Computed values

formula  space group  case  experiment  method  volume [Å^3/atom]
B2 FeSi  -  (111) biaxial strain, ε = +2%  -  DFT-HSE06  10.2
M'-GdTaO4  -  (001) biaxial strain, ε = -2%  unstrained GdTaO4 (P2/c): volume = 12.61 Å³/atom (diffraction)  DFT-HSE06  12.3
YPt2NiB  P4/mmm  -  -  PET-OMat-S (machine-learned potential)  15.2
LaNi2As2  P-3m1  -  -  AM05  18.4
YCuIn3  Fmm2  -  -  HISS+SOC  22.5
Rb2CaPbO4  P2/m  -  -  optB88-vdW  17.3
Ti4Zn  I4/mmm  +1.2% biaxial strain in the (100) plane  -  DFT-r2SCAN  16.8
ordered Mg0.4Cd0.4Hg0.2Te  R3m  (0001) biaxial strain, ε = -1.2%  -  DFT-HSE06  34.2
β-Sn  I4_1/amd  -  volume = 27.05 Å³/atom (diffraction)  PET-OMat-S (machine-learned potential)  28.5
HfNiC  P-62m  -  -  DFT-r2SCAN  11.1
MgTl2SiTe4  I-42m  +3% uniaxial deformation along [100]  -  AM05  31.4
SrNi2As2  I4/mmm  -  -  SevenNet-0 (machine-learned potential)  18.0